DFT results

Task: estimate the optB88-vdW result for caesium manganese bromide (CsMnBr3) (P63/mmc, no. 194) (remark: in its own antiferromagnetic order).
Answer: magnetic moment 0.00 μB/atom

Q: What does revTPSS give for Mo3Ni2O8 (P63mc, no. 186)?
A: The magnetic moment is 0.31 μB/atom.

Q: What does B3LYP give for BiGdPd (F-43m, no. 216) (remark: in its own antiferromagnetic order)?
A: The magnetic moment is 0.00 μB/atom.

Task: estimate the optB88-vdW result for iridium(IV) oxide (IrO2) (P42/mnm, no. 136).
Answer: magnetic moment 0.00 μB/atom

Task: estimate the optB86b-vdW result for rock-salt cerium(III) nitride.
Answer: magnetic moment 0.17 μB/atom

Task: estimate the vdW-DF-cx result for LiCrGe2O6 (P21/c) (remark: in its own antiferromagnetic order).
Answer: magnetic moment 0.00 μB/atom

Task: estimate the revTPSS result for NaCrSi2O6 (C2/c) (remark: in its own antiferromagnetic order).
Answer: magnetic moment 0.00 μB/atom

Q: What does PBE0 give for As2EuIn2 (P63/mmc, no. 194)?
A: The magnetic moment is 1.40 μB/atom.
Experimentally, it has a saturation moment per atom of 1.38 μB (single crystal, in a saturating field, 2 K, magnetization isotherm).